Simulation summary

The (001) surface of InSn2Se2Br in P21/m was studied in r2SCAN+rVV10, where its ionization potential equals 4.4 eV.
Within PBEsol, the (0 1 0) surface plane of actinium nickel arsenide AcNi2As2 in Pnma (treated as non-magnetic) is found to have a surface energy of 1.2 J/m2.
Sc3MgB4H in P3m1 was studied in r²SCAN (remark: the magnetic order is undecided), where its magnetic moment equals 0.0 μB/atom.
Within r²SCAN, Ag2In2SF6 in Fd-3m is found to have a volume of 16 Å³/atom.
Within r2SCAN+rVV10, the (1 2 1) surface plane of HgZnSi2As4 in I-4 (remark: may be polar) is found to have a surface energy of 0.8 J/m2.
the barium tantalum oxide Ba3Ta3O10 in Cmmm was studied in r²SCAN, where its theoretical band gap equals 0.0 eV.
intermetallic Sc4TcPt11 in I4/mmm was studied in r²SCAN, where its shear modulus equals 99 GPa and its Young's modulus equals 256 GPa.
Within r2SCANh, Ca6MgCu5PbP5 in P-62m is found to have a formation energy of -0.9 eV/atom.
Within HSE06+D3, CaIn2Te2Se2 in R-3m is found to have a formation energy of -1.0 eV/atom.
Experiment gives Sm2NiMnO6 (P21/c) a saturation moment per atom of 0.505 μB (polycrystal, magnetisation at 5 K and 5 T). Sm2NiMnO6 in P21/c was studied in r2SCAN+U (remark: 4f moments left out), where its largest atomic moment equals 2.72 μB, its magnetisation equals 0.52 T and its lead of parallel spins over the best other order equals 21 meV per magnetic atom.
Na4BeGaGe4O12(OH) in P1 was studied in derived from HSE06, and from the study of self-trapping (r2SCAN, with the carrier's self-interaction removed), with any spin-orbit correction, where its theoretical band gap, with any spin-orbit shift, less the depth of the self-trapped hole's level equals 1.98 eV.
Experimentally, SnTe (Fm-3m) has a volume of 31.11 Å³/atom (diffraction). Within r²SCAN, rock-salt SnTe in Fm-3m is found to have a volume of 32 Å³/atom.